Relaxed structures from a DFT study of Si on O's site in La2O3 (Ia-3)

They can include metastable forms and reference structures, such as a clean host or a free molecule. Learned potentials proposed many of the starting structures, and made any amorphous part.

A periodic cell (La32O47Si, charge +5, net moment 1 μB), relaxed in DD-RSH-CAM:
80
Lattice="0 0 -11.3787 0 11.3787 0 11.3787 0 0" pbc="T T T"
La 5.774 5.731 -11.352
La 8.562 8.24 -11.355
La 5.673 0.052 -11.326
La 8.484 2.582 -11.312
La 2.986 3.309 -11.286
La 0.031 5.718 -11.283
La 3.012 8.804 -11.218
La 11.353 0.01 -11.019
O 4.118 1.505 -10.175
O 7.346 4.228 -10.203
O 1.611 7.18 -10.189
O 9.835 9.981 -10.131
O 10.194 1.637 -9.914
O 1.234 4.134 -9.878
O 6.924 7.298 -9.898
O 4.548 9.794 -9.887
O 7.155 1.195 -9.79
O 4.286 4.56 -9.79
O 9.955 6.888 -9.769
O 1.49 10.201 -9.778
La 5.752 2.898 -8.839
La 0.02 8.48 -8.807
La 3.23 0.026 -8.509
La 8.803 0.04 -8.47
La 2.567 5.722 -8.503
La 8.249 5.707 -8.513
La 0.026 2.911 -8.175
La 5.728 8.523 -8.192
O 9.954 4.527 -7.256
O 4.296 6.858 -7.264
O 1.525 1.207 -7.183
O 4.565 1.646 -7.164
O 7.164 10.221 -7.246
O 6.914 4.127 -7.125
O 1.213 7.282 -7.146
O 10.197 9.774 -7.073
O 4.139 9.948 -6.854
O 9.863 1.433 -6.841
O 1.613 4.247 -6.833
O 7.339 7.194 -6.824
La 0.084 11.3 -5.905
La 3.03 2.639 -5.819
La 5.716 0.02 -5.745
La 8.556 3.185 -5.676
La 0.033 5.722 -5.749
La 5.755 5.716 -5.671
La 2.929 8.171 -5.702
La 8.466 8.836 -5.714
O 7.207 1.498 -4.52
O 4.172 4.247 -4.537
O 9.84 7.27 -4.477
O 1.652 9.851 -4.535
O 4.151 1.217 -4.185
O 10.28 4.189 -4.222
O 4.576 7.273 -4.187
O 6.869 9.835 -4.209
O 7.208 4.546 -4.082
O 1.504 6.784 -4.098
O 0.582 1.052 -3.682
O 10.127 10.539 -3.749
La 5.7 2.921 -3.175
La 0.059 8.326 -3.204
La 2.774 11.228 -3.026
La 7.942 0.025 -2.824
Si 11.05 0.065 -2.777
La 3.259 5.705 -2.824
La 8.841 5.751 -2.832
La 11.368 3.192 -2.527
La 5.714 8.495 -2.468
O 0.584 10.472 -1.858
O 10.14 0.981 -1.8
O 4.125 10.147 -1.551
O 1.52 4.556 -1.527
O 7.221 6.898 -1.55
O 6.876 1.605 -1.435
O 4.595 4.172 -1.435
O 10.317 7.284 -1.432
O 9.814 4.204 -1.195
O 4.16 7.175 -1.095
O 7.203 9.946 -1.119

A periodic cell (La32O47Si, charge +4), relaxed in DD-RSH-CAM:
80
Lattice="0 0 -11.3787 0 11.3787 0 11.3787 0 0" pbc="T T T"
La 8.475 2.556 -11.353
La 5.675 0.035 -11.332
La 0.032 5.709 -11.32
La 0.077 0.118 -11.174
La 3.008 8.789 -11.24
O 4.116 1.47 -10.199
O 7.342 4.216 -10.237
O 1.607 7.177 -10.215
O 9.863 9.992 -10.189
O 10.196 1.648 -9.967
O 1.205 4.117 -9.912
O 6.91 7.284 -9.932
O 4.549 9.773 -9.904
O 1.519 10.221 -9.86
O 7.16 1.183 -9.822
O 4.284 4.552 -9.805
O 9.946 6.896 -9.803
La 5.733 2.896 -8.881
La 0.016 8.513 -8.877
La 3.224 0.017 -8.541
La 8.835 0.02 -8.54
La 2.561 5.709 -8.544
La 8.245 5.706 -8.54
La 0.018 2.897 -8.201
La 5.732 8.52 -8.209
O 9.947 4.517 -7.28
O 4.284 6.865 -7.279
O 7.161 10.231 -7.257
O 1.524 1.201 -7.193
O 4.568 1.635 -7.19
O 6.905 4.13 -7.155
O 1.204 7.295 -7.172
O 10.204 9.767 -7.111
O 9.864 1.424 -6.885
O 1.612 4.244 -6.873
O 7.339 7.2 -6.85
O 4.129 9.942 -6.896
La 3.042 2.644 -5.864
La 0.082 11.271 -5.924
La 0.033 5.703 -5.759
La 8.569 3.162 -5.689
La 5.757 5.725 -5.696
La 2.899 8.203 -5.707
La 8.475 8.852 -5.724
La 5.675 11.376 -5.745
O 7.167 1.482 -4.553
O 4.169 4.262 -4.577
O 9.82 7.231 -4.511
O 1.626 9.938 -4.54
O 4.062 1.254 -4.171
O 10.315 4.128 -4.243
O 4.564 7.277 -4.218
O 6.833 9.815 -4.24
O 7.21 4.528 -4.11
O 1.508 6.814 -4.141
O 10.028 10.462 -3.835
La 5.681 2.917 -3.211
La 0.028 8.337 -3.229
Si 11.002 0.069 -2.915
La 3.241 5.714 -2.854
La 8.866 5.703 -2.853
La 2.638 0.004 -2.845
La 7.915 0.013 -2.847
La 0.039 3.083 -2.455
La 5.686 8.491 -2.493
O 10.037 0.928 -1.871
O 0.431 10.383 -1.922
O 1.5 4.619 -1.567
O 7.21 6.877 -1.595
O 6.83 1.594 -1.461
O 4.564 4.147 -1.488
O 10.291 7.251 -1.469
O 4.084 10.168 -1.54
O 1.639 1.547 -1.259
O 9.837 4.162 -1.194
O 4.161 7.165 -1.124
O 7.168 9.926 -1.145
La 2.901 3.218 -0.007
La 5.75 5.695 -0.006
La 8.569 8.248 -0.015

A periodic cell (La32O47Si, charge +3, net moment 1 μB), relaxed in DD-RSH-CAM:
80
Lattice="0 0 -11.3787 0 11.3787 0 11.3787 0 0" pbc="T T T"
La 8.483 2.557 -11.361
La 5.662 0.04 -11.34
La 0.02 5.696 -11.337
La 2.987 8.81 -11.265
La 0.081 0.124 -11.156
O 4.112 1.475 -10.204
O 7.338 4.215 -10.242
O 1.595 7.188 -10.224
O 9.85 9.986 -10.169
O 10.191 1.658 -9.959
O 1.202 4.128 -9.919
O 6.909 7.281 -9.935
O 4.547 9.766 -9.921
O 1.514 10.208 -9.855
O 7.154 1.182 -9.82
O 4.283 4.555 -9.815
O 9.939 6.901 -9.804
La 5.722 2.89 -8.875
La 0.014 8.517 -8.863
La 2.567 5.725 -8.559
La 3.228 0.021 -8.528
La 8.845 0.026 -8.528
La 8.247 5.707 -8.545
La 0.028 2.902 -8.209
La 5.739 8.529 -8.212
O 1.518 1.198 -7.26
O 9.959 4.529 -7.28
O 4.288 6.877 -7.284
O 7.184 10.218 -7.268
O 4.589 1.581 -7.204
O 6.904 4.138 -7.165
O 1.202 7.287 -7.166
O 10.235 9.807 -7.083
O 9.862 1.449 -6.879
O 1.637 4.26 -6.917
O 7.353 7.205 -6.858
O 4.138 9.93 -6.894
La 0.097 11.35 -5.879
La 3.031 2.691 -5.846
La 5.679 0.009 -5.744
La 8.567 3.176 -5.689
La 0.059 5.66 -5.732
La 5.762 5.735 -5.699
La 2.894 8.211 -5.709
La 8.5 8.857 -5.722
O 7.212 1.483 -4.555
O 4.205 4.266 -4.591
O 9.836 7.223 -4.519
O 1.631 9.956 -4.544
O 4.193 1.213 -4.174
O 10.237 4.149 -4.226
O 4.554 7.274 -4.223
O 6.848 9.791 -4.24
O 7.199 4.54 -4.117
O 1.517 6.814 -4.141
O 10.005 10.412 -3.786
La 5.696 2.908 -3.218
La 0.03 8.329 -3.228
Si 10.981 0.024 -2.867
La 2.612 0.084 -2.894
La 3.226 5.676 -2.869
La 8.868 5.69 -2.852
La 7.907 11.377 -2.844
La 0.072 3.045 -2.506
La 5.66 8.493 -2.497
O 0.417 10.339 -1.876
O 10.009 0.88 -1.823
O 1.491 4.618 -1.551
O 7.191 6.883 -1.594
O 4.054 10.197 -1.561
O 6.835 1.594 -1.459
O 4.564 4.137 -1.491
O 10.281 7.251 -1.472
O 1.608 1.538 -1.206
O 9.831 4.168 -1.197
O 4.143 7.163 -1.13
O 7.146 9.92 -1.139
La 2.888 3.221 -0.009
La 5.744 5.696 -0.015
La 8.563 8.247 -0.017

A periodic cell (La32O47Si, charge +2), relaxed in DD-RSH-CAM:
80
Lattice="0 0 -11.3787 0 11.3787 0 11.3787 0 0" pbc="T T T"
La 5.674 0.022 -11.352
La 0.029 5.746 -11.33
La 2.969 8.761 -11.288
O 9.851 9.926 -10.25
O 4.123 1.493 -10.214
O 7.348 4.209 -10.235
O 1.598 7.134 -10.156
O 10.241 1.57 -10.044
O 1.191 4.129 -9.918
O 6.868 7.269 -9.916
O 4.591 9.87 -9.87
O 7.188 1.204 -9.83
O 4.275 4.538 -9.806
O 9.935 6.87 -9.788
O 1.476 10.24 -9.758
La 5.738 2.884 -8.888
La 0.02 8.517 -8.877
La 3.204 0.021 -8.574
La 8.865 0.017 -8.611
La 2.553 5.697 -8.52
La 8.227 5.707 -8.533
La 0 2.891 -8.236
La 5.71 8.551 -8.208
O 9.931 4.53 -7.266
O 4.267 6.875 -7.268
O 7.144 10.252 -7.282
O 1.5 1.237 -7.221
O 4.538 1.656 -7.182
O 6.899 4.132 -7.152
O 1.194 7.305 -7.151
O 10.177 9.762 -7.162
O 9.836 1.44 -6.95
O 1.582 4.255 -6.857
O 4.094 9.95 -6.884
O 7.326 7.207 -6.841
La 0.062 11.288 -5.974
La 2.979 2.608 -5.816
La 5.638 0.014 -5.747
La 8.568 3.178 -5.683
La 5.741 5.731 -5.696
La 0.007 5.768 -5.713
La 2.871 8.217 -5.697
La 8.488 8.888 -5.719
O 7.135 1.51 -4.581
O 4.135 4.273 -4.575
O 1.58 9.95 -4.564
O 9.811 7.277 -4.499
O 6.812 9.824 -4.259
O 4.057 1.23 -4.159
O 10.284 4.197 -4.222
O 4.551 7.291 -4.227
O 7.189 4.545 -4.119
O 1.486 6.878 -4.103
O 9.926 10.582 -4.007
La 5.639 2.91 -3.219
La 0.099 8.521 -3.082
Si 10.914 0.177 -3.014
La 7.875 0.043 -2.871
La 3.221 5.746 -2.852
La 8.877 5.767 -2.868
La 2.54 11.263 -2.753
La 0.017 3.116 -2.468
La 5.697 8.512 -2.495
O 9.926 1.116 -1.988
O 1.5 4.629 -1.56
O 7.192 6.868 -1.585
O 4.291 10.225 -1.574
O 6.828 1.631 -1.476
O 4.531 4.135 -1.486
O 10.231 7.282 -1.449
O 1.452 9.478 -1.345
O 1.595 1.498 -1.212
O 9.836 4.216 -1.182
O 4.193 7.133 -1.159
O 7.24 9.926 -1.147
La 8.523 2.539 -0.004
La 2.873 3.204 -0.003
La 5.742 5.677 -0.017
La 8.542 8.221 -0.003
La 0.11 11.283 -0.006

A periodic cell (La32O47Si, charge +1, net moment 1 μB), relaxed in DD-RSH-CAM with forces of up to 0.13 eV/Å left:
80
Lattice="0 0 -11.3787 0 11.3787 0 11.3787 0 0" pbc="T T T"
La 2.86 8.84 -11.366
La 8.494 2.467 -11.319
La 2.908 3.201 -11.321
La 0.021 5.743 -11.29
La 0.001 11.313 -11.312
O 4.119 1.456 -10.193
O 7.272 4.206 -10.189
O 1.581 7.182 -10.199
O 9.836 9.862 -10.233
O 10.236 1.561 -9.924
O 1.174 4.098 -9.904
O 6.865 7.258 -9.933
O 4.526 9.787 -9.924
O 7.122 1.14 -9.823
O 4.269 4.525 -9.812
O 9.921 6.867 -9.763
O 1.478 10.196 -9.76
La 5.711 2.839 -8.875
La 0.011 8.522 -8.858
La 2.588 5.717 -8.561
La 8.789 11.31 -8.59
La 8.208 5.683 -8.529
La 3.192 11.358 -8.525
La 5.695 8.516 -8.205
La 0 2.826 -8.143
O 9.922 4.548 -7.261
O 1.488 1.132 -7.194
O 4.578 1.574 -7.162
O 4.258 6.872 -7.237
O 7.126 10.162 -7.244
O 6.858 4.082 -7.144
O 1.191 7.295 -7.127
O 10.185 9.739 -7.145
O 9.579 1.334 -7.029
O 1.769 4.312 -6.97
O 7.281 7.133 -6.857
O 4.117 9.909 -6.853
La 2.999 2.612 -5.81
La 8.495 3.087 -5.764
La 0.095 5.745 -5.768
La 11.266 11.267 -5.814
La 5.734 5.7 -5.667
La 2.887 8.213 -5.67
La 8.504 8.821 -5.67
La 5.692 11.34 -5.676
Si 0.036 2.783 -4.856
O 7.247 1.437 -4.525
O 4.179 4.232 -4.543
O 9.831 7.075 -4.526
O 1.566 10.007 -4.514
O 4.545 7.266 -4.207
O 6.852 9.778 -4.21
O 4.138 1.188 -4.135
O 10.389 3.905 -4.089
O 7.235 4.485 -4.112
O 1.489 6.875 -4.121
O 9.904 10.164 -4.134
La 5.706 2.833 -3.184
La 0.009 8.524 -3.18
La 3.185 5.669 -2.836
La 8.889 5.681 -2.809
La 2.566 11.309 -2.78
La 8.22 11.373 -2.834
La 5.711 8.509 -2.503
La 11.374 2.872 -2.023
O 7.196 6.826 -1.618
O 4.214 10.207 -1.612
O 9.889 1.107 -1.467
O 6.843 1.557 -1.47
O 4.552 4.105 -1.472
O 10.223 7.272 -1.463
O 1.202 9.766 -1.456
O 1.508 4.59 -1.448
O 4.134 7.138 -1.156
O 7.269 9.904 -1.156
O 1.631 1.427 -1.144
O 9.753 4.266 -1.057
La 5.73 5.672 -0.017
La 8.545 8.189 -0.005
La 5.678 11.371 -0.01

A periodic cell (La32O47Si), relaxed in DD-RSH-CAM:
80
Lattice="0 0 -11.3787 0 11.3787 0 11.3787 0 0" pbc="T T T"
La 2.855 8.844 -11.367
La 8.499 2.465 -11.313
La 2.896 3.203 -11.327
La 0.012 5.734 -11.295
La 11.376 11.314 -11.308
O 4.113 1.456 -10.198
O 7.273 4.205 -10.184
O 1.563 7.194 -10.217
O 9.834 9.859 -10.231
O 10.24 1.559 -9.921
O 1.169 4.1 -9.923
O 6.865 7.257 -9.932
O 4.53 9.786 -9.927
O 7.114 1.139 -9.825
O 4.278 4.525 -9.824
O 9.918 6.87 -9.76
O 1.476 10.19 -9.754
La 5.71 2.839 -8.859
La 0.007 8.514 -8.834
La 2.602 5.743 -8.583
La 8.787 11.307 -8.586
La 8.216 5.668 -8.516
La 3.193 11.362 -8.516
La 5.698 8.517 -8.202
La 0.01 2.831 -8.141
O 9.94 4.551 -7.268
O 1.487 1.126 -7.214
O 4.577 1.56 -7.168
O 4.271 6.876 -7.243
O 7.118 10.164 -7.246
O 9.583 1.344 -7.057
O 6.868 4.082 -7.14
O 1.844 4.303 -7.054
O 1.21 7.284 -7.128
O 10.16 9.747 -7.147
O 7.286 7.129 -6.86
O 4.115 9.905 -6.852
La 2.949 2.647 -5.802
La 11.255 11.311 -5.79
La 8.562 3.069 -5.714
La 0.137 5.638 -5.715
La 5.744 5.689 -5.668
La 2.879 8.205 -5.677
La 8.513 8.814 -5.666
La 5.682 11.348 -5.678
Si 0.045 2.78 -4.812
O 7.242 1.434 -4.521
O 4.185 4.234 -4.549
O 9.838 7.086 -4.525
O 1.569 10.007 -4.51
O 4.547 7.264 -4.207
O 6.85 9.779 -4.208
O 4.142 1.181 -4.126
O 10.326 3.994 -4.092
O 7.215 4.49 -4.101
O 1.502 6.881 -4.109
O 9.896 10.141 -4.13
La 5.701 2.829 -3.19
La 0.005 8.519 -3.189
La 8.239 0.004 -2.844
La 3.173 5.651 -2.843
La 8.902 5.673 -2.837
La 2.552 11.322 -2.79
La 5.711 8.51 -2.505
La 11.354 2.867 -2.049
O 7.189 6.835 -1.616
O 4.207 10.211 -1.616
O 6.842 1.562 -1.469
O 4.55 4.101 -1.475
O 10.225 7.273 -1.464
O 1.202 9.771 -1.454
O 9.871 1.091 -1.435
O 1.509 4.604 -1.441
O 4.13 7.136 -1.151
O 7.269 9.908 -1.153
O 1.618 1.433 -1.143
O 9.737 4.266 -1.054
La 5.737 5.67 -0.022
La 8.547 8.185 -0.009
La 5.675 11.374 -0.016

A periodic cell (La32O47Si, charge -1, net moment 1 μB), relaxed in DD-RSH-CAM with forces of up to 0.11 eV/Å left:
80
Lattice="0 0 -11.3787 0 11.3787 0 11.3787 0 0" pbc="T T T"
La 8.485 2.467 -11.307
La 2.889 3.2 -11.324
La 0.007 5.749 -11.291
La 0.003 11.319 -11.31
O 4.122 1.452 -10.214
O 7.263 4.203 -10.174
O 1.568 7.192 -10.218
O 9.832 9.865 -10.23
O 10.223 1.562 -9.924
O 1.162 4.107 -9.929
O 6.866 7.246 -9.928
O 4.543 9.767 -9.948
O 7.113 1.135 -9.818
O 4.272 4.522 -9.819
O 1.483 10.171 -9.783
O 9.918 6.874 -9.746
La 5.703 2.832 -8.846
La 0.015 8.524 -8.822
La 2.591 5.74 -8.575
La 8.806 11.311 -8.574
La 8.219 5.66 -8.501
La 3.201 11.358 -8.533
La 0.017 2.83 -8.158
La 5.704 8.508 -8.2
O 1.485 1.116 -7.371
O 9.94 4.544 -7.252
O 7.127 10.162 -7.254
O 4.592 1.52 -7.181
O 4.275 6.865 -7.246
O 10.168 9.755 -7.161
O 6.875 4.074 -7.138
O 1.787 4.307 -7.068
O 1.222 7.284 -7.13
O 9.601 1.363 -7.045
O 7.287 7.126 -6.86
O 4.124 9.89 -6.856
La 11.285 0.002 -5.763
La 2.889 2.612 -5.797
La 8.603 3.075 -5.683
La 0.143 5.604 -5.686
La 5.734 5.663 -5.673
La 2.873 8.208 -5.673
La 8.539 8.822 -5.674
La 5.684 11.354 -5.679
Si 0.126 2.759 -4.731
O 7.247 1.433 -4.523
O 4.193 4.228 -4.531
O 9.832 7.104 -4.519
O 1.579 9.981 -4.512
O 4.549 7.255 -4.217
O 6.863 9.771 -4.214
O 4.182 1.165 -4.115
O 10.27 4.042 -4.09
O 7.205 4.497 -4.091
O 1.505 6.89 -4.103
O 9.902 10.145 -4.125
La 5.699 2.825 -3.199
La 0.01 8.525 -3.201
La 8.254 0.011 -2.857
La 3.157 5.623 -2.863
La 8.895 5.681 -2.844
La 2.533 11.351 -2.823
La 5.704 8.508 -2.516
La 11.331 2.891 -2.014
O 7.175 6.846 -1.603
O 4.211 10.211 -1.627
O 6.844 1.564 -1.465
O 4.546 4.087 -1.465
O 10.223 7.289 -1.454
O 1.184 9.786 -1.463
O 9.864 1.085 -1.423
O 1.505 4.622 -1.421
O 4.126 7.131 -1.153
O 7.275 9.906 -1.155
O 1.614 1.441 -1.133
O 9.7 4.295 -1.031
La 5.727 5.668 -0.022
La 8.542 8.187 -0.003
La 2.85 8.847 -0.013
La 5.68 11.369 -0.03

A periodic cell (La32O47Si, charge -2), relaxed in DD-RSH-CAM:
80
Lattice="0 0 -11.3787 0 11.3787 0 11.3787 0 0" pbc="T T T"
La 5.691 5.692 -11.369
La 8.487 2.484 -11.316
La 2.838 3.205 -11.331
La 11.359 5.752 -11.298
La 8.513 8.216 -11.346
La 0.005 11.376 -11.332
O 4.123 1.461 -10.247
O 7.252 4.215 -10.159
O 1.555 7.191 -10.236
O 9.818 9.898 -10.232
O 4.557 9.731 -9.981
O 10.2 1.582 -9.908
O 1.137 4.126 -9.91
O 6.864 7.227 -9.887
O 7.119 1.144 -9.827
O 4.244 4.521 -9.796
O 1.489 10.152 -9.832
O 9.907 6.87 -9.731
La 5.722 2.836 -8.86
La 0.012 8.515 -8.844
La 2.544 5.745 -8.557
La 3.239 11.324 -8.578
La 8.811 11.339 -8.564
La 8.232 5.639 -8.467
La 5.701 8.491 -8.194
La 0.047 2.79 -8.128
O 1.506 1.041 -7.571
O 4.267 6.844 -7.253
O 7.13 10.154 -7.274
O 4.666 1.458 -7.23
O 9.962 4.496 -7.172
O 10.141 9.72 -7.213
O 6.89 4.068 -7.125
O 1.221 7.296 -7.136
O 9.663 1.353 -6.995
O 1.779 4.293 -7.025
O 7.294 7.11 -6.853
O 4.132 9.86 -6.847
La 3.043 2.635 -5.896
La 11.363 11.273 -5.845
La 5.748 5.648 -5.664
La 2.865 8.169 -5.674
La 8.554 8.812 -5.685
La 5.713 11.329 -5.678
La 8.702 3.091 -5.567
La 0.113 5.461 -5.534
Si 0.623 2.318 -4.666
O 4.206 4.222 -4.55
O 7.288 1.423 -4.488
O 9.835 7.172 -4.502
O 1.591 9.938 -4.536
O 4.55 7.239 -4.207
O 6.878 9.752 -4.214
O 9.914 10.143 -4.162
O 4.247 1.146 -4.149
O 7.124 4.513 -4.055
O 1.502 6.855 -4.073
O 10.014 4.31 -4.02
La 5.705 2.817 -3.186
La 0.008 8.533 -3.201
La 8.281 0.001 -2.858
La 2.466 0.073 -2.893
La 3.162 5.602 -2.858
La 8.817 5.771 -2.817
La 5.663 8.537 -2.512
La 11.251 2.99 -2.139
O 4.194 10.244 -1.634
O 6.845 1.567 -1.464
O 4.529 4.087 -1.451
O 7.085 6.917 -1.528
O 1.164 9.85 -1.495
O 9.841 1.133 -1.433
O 1.474 4.65 -1.425
O 10.193 7.351 -1.42
O 4.09 7.132 -1.159
O 7.271 9.927 -1.158
O 1.55 1.506 -1.125
O 9.646 4.349 -1.008
La 5.672 0.005 -0.055
La 2.821 8.872 -0.054

A periodic cell (La32O47Si, charge +5, atomic moments summing to 0.3 μB), relaxed in r2SCAN:
80
Lattice="0 0 -11.3787 0 11.3787 0 11.3787 0 0" pbc="T T T"
La 8.471 2.541 -11.37
La 2.935 3.204 -11.367
La 0.018 5.637 -11.31
La 2.993 8.736 -11.28
La 5.712 11.347 -11.323
La 0.095 0.105 -11.159
O 4.134 1.431 -10.223
O 7.343 4.189 -10.249
O 1.609 7.123 -10.24
O 9.867 9.958 -10.243
O 10.187 1.621 -9.981
O 1.216 4.083 -9.918
O 6.912 7.267 -9.943
O 4.547 9.72 -9.916
O 1.523 10.175 -9.879
O 7.16 1.156 -9.82
O 4.3 4.531 -9.794
O 9.948 6.851 -9.806
La 5.728 2.853 -8.861
La 0.025 8.475 -8.893
La 2.575 5.664 -8.558
La 8.255 5.67 -8.553
La 8.794 11.34 -8.596
La 3.223 11.355 -8.564
La 0.017 2.889 -8.259
La 5.741 8.482 -8.237
O 1.49 1.171 -7.303
O 9.951 4.493 -7.3
O 4.282 6.818 -7.279
O 7.149 10.189 -7.286
O 4.528 1.6 -7.171
O 6.922 4.07 -7.163
O 1.227 7.271 -7.186
O 10.18 9.721 -7.165
O 9.847 1.375 -6.915
O 1.607 4.207 -6.872
O 7.342 7.146 -6.86
O 4.098 9.884 -6.884
La 0.001 11.324 -6.055
La 2.968 2.575 -5.82
La 0.024 5.679 -5.784
La 2.979 8.088 -5.771
La 8.573 3.116 -5.71
La 5.77 5.647 -5.717
La 8.482 8.794 -5.739
La 5.668 11.338 -5.747
O 7.212 1.434 -4.575
O 4.149 4.2 -4.596
O 9.814 7.177 -4.492
O 10.323 4.096 -4.265
O 4.599 7.214 -4.257
O 6.864 9.772 -4.255
O 1.526 6.813 -4.165
O 4.141 1.217 -4.147
O 7.221 4.479 -4.137
O 0.612 0.913 -3.853
O 10.142 10.38 -3.899
La 5.712 2.881 -3.209
La 0.008 8.183 -3.144
La 8.834 5.626 -2.858
La 3.253 5.672 -2.869
Si 11.062 11.312 -2.913
La 7.947 11.353 -2.87
La 2.791 0.148 -2.668
La 0.082 3.058 -2.509
La 5.701 8.461 -2.528
O 0.609 10.317 -1.991
O 10.131 0.858 -1.934
O 1.508 4.61 -1.584
O 7.211 6.834 -1.612
O 6.855 1.545 -1.482
O 4.589 4.106 -1.497
O 10.285 7.187 -1.457
O 4.169 10.154 -1.517
O 1.653 1.535 -1.156
O 9.842 4.104 -1.217
O 4.163 7.129 -1.154
O 7.221 9.886 -1.167
La 5.759 5.671 -0.015
La 8.563 8.213 -0.017

A periodic cell (La32O47Si, charge +1, atomic moments summing to 0.5 μB), relaxed in r2SCAN:
80
Lattice="0 0 -11.3787 0 11.3787 0 11.3787 0 0" pbc="T T T"
La 2.839 3.189 -11.358
La 5.705 5.676 -11.371
La 8.527 8.229 -11.375
La 5.627 0.007 -11.312
La 8.484 2.567 -11.317
La 11.364 5.69 -11.342
La 2.906 8.78 -11.301
La 0.117 11.268 -11.281
O 4.068 1.478 -10.195
O 7.311 4.216 -10.208
O 1.559 7.123 -10.168
O 9.817 9.906 -10.174
O 10.218 1.571 -10.004
O 1.165 4.116 -9.907
O 6.844 7.274 -9.908
O 4.551 9.832 -9.861
O 7.149 1.194 -9.765
O 4.242 4.532 -9.783
O 9.902 6.851 -9.776
O 1.456 10.183 -9.736
La 5.683 2.862 -8.829
La 11.361 8.505 -8.81
La 3.154 0.009 -8.521
La 8.865 0.009 -8.524
La 2.532 5.697 -8.514
La 8.204 5.71 -8.51
La 11.361 2.884 -8.224
La 5.699 8.542 -8.195
O 1.437 1.191 -7.297
O 9.9 4.544 -7.269
O 4.249 6.861 -7.26
O 7.154 10.23 -7.276
O 4.512 1.584 -7.181
O 6.843 4.127 -7.133
O 1.17 7.284 -7.133
O 10.228 9.828 -7.079
O 9.803 1.484 -6.866
O 1.551 4.262 -6.865
O 4.068 9.918 -6.865
O 7.318 7.193 -6.825
La 5.601 0.013 -5.744
La 0.069 0.092 -5.729
La 2.875 2.596 -5.724
La 8.528 3.174 -5.667
La 5.71 5.733 -5.671
La 11.355 5.738 -5.701
La 2.838 8.217 -5.681
La 8.509 8.889 -5.675
O 7.144 1.504 -4.598
O 4.113 4.275 -4.53
O 9.793 7.233 -4.488
O 1.577 9.929 -4.546
O 1.276 1.77 -4.311
O 6.73 9.735 -4.276
O 10.233 4.174 -4.234
O 4.499 7.275 -4.209
O 4.215 1.166 -4.09
O 7.156 4.552 -4.095
O 1.445 6.858 -4.08
O 9.769 10.387 -3.919
La 5.629 2.908 -3.19
La 0.063 8.51 -3.084
La 7.707 11.37 -2.874
La 2.467 0 -2.825
Si 10.541 0.054 -2.771
La 3.167 5.712 -2.839
La 8.862 5.706 -2.836
La 0.109 2.986 -2.614
La 5.626 8.49 -2.479
O 1.465 4.58 -1.573
O 7.155 6.842 -1.567
O 4.234 10.239 -1.565
O 4.506 4.118 -1.455
O 6.827 1.646 -1.423
O 10.217 7.252 -1.439
O 1.333 9.576 -1.335
O 9.815 4.139 -1.187
O 1.514 1.489 -1.127
O 4.125 7.116 -1.137
O 7.165 9.892 -1.101
